First-principles data

In the lab, TeO2 (P41212) shows an optical gap of 3.69 eV (from a Tauc plot for an indirect gap, at room temperature, by diffuse reflectance, on a powder). At the HSE level, α-TeO2 (r2SCAN-optimized structure) shows a calculated band gap of 4.12 eV.
Experimentally, FeAl (Pm-3m) has an ordered moment of 0 μB (for Fe). According to r2SCAN-L, FeAl (Pm-3m) has a spin moment of Fe of 1.42 μB.
In experiments on AgGaSe2 (I-42d), the bulk modulus is 59.8 GPa (chalcopyrite). At the MS2 level, chalcopyrite AgGaSe2 shows a bulk modulus of 57 GPa.
At the LAK level, ScSI (Pmmn, No. 59) (cell and ions relaxed in r2SCAN+rVV10) shows a calculated band gap of 2.17 eV.
As measured, Hf (P63/mmc) has a shear modulus of 56 GPa (293 K), a Young's modulus of 138 GPa (hexagonal, 298 K), a Poisson's ratio of 0.3 (polycrystal, 97% Hf, 2.8% Zr), a C11 of 181.1 GPa (hexagonal, single crystal, 293 K), a C12 of 77.2 GPa (hcp, single crystal, 298 K, contains 4.1 mass% Zr) and a C13 of 66.1 GPa (hcp, single crystal, 298 K, contains 4.1 mass% Zr). At the HSEsol level, α-Hf shows an isotropic shear modulus of 72.7 GPa, an isotropic Young's modulus of 180 GPa, an isotropic Poisson's ratio of 0.240, an elastic constant C11 of 210 GPa, an elastic constant C12 of 69.8 GPa and an elastic constant C13 of 65.5 GPa.
At the MS2 level, Cr2AlC MAX phase (remark: in its own antiferromagnetic order) shows a net moment of 0.00 μB/atom.
According to vdW-DF-cx, Li2GeO3 (Cmc21, No. 36) has an elastic constant C33 of 124 GPa, an elastic constant C44 of 50.8 GPa and an elastic constant C66 of 34.5 GPa.
According to DFT-LDA, CaCuP2O7 (P21/c, No. 14) has a lattice constant a of 5.155 Å, a lattice constant b of 7.905 Å, a lattice constant c of 13.010 Å and a cell angle β of 111.67 degrees.
At the r2SCAN+rVV10 level, kalininite (ZnCr2S4) (remark: with HSE06's ε∞) shows a highest phonon at Γ with LO-TO splitting of 399 cm⁻¹.
At the GGA-PBEsol level, the calcium aluminum oxide Ca12Al14O33 (I-4, No. 82) shows a highest phonon at Γ with LO-TO splitting of 912 cm⁻¹.
According to B3LYP, Bi3(TeO6)(BO3) (P63) has an energy of formation of -1.45 eV/atom.
Experimentally, Sb2Se3 (Pnma) has a formation enthalpy of -128.7 kJ/mol (298.15 K). According to HSE06, corrected for spin-orbit coupling, antimonselite (Sb2Se3) has an energy of formation of -0.26 eV/atom.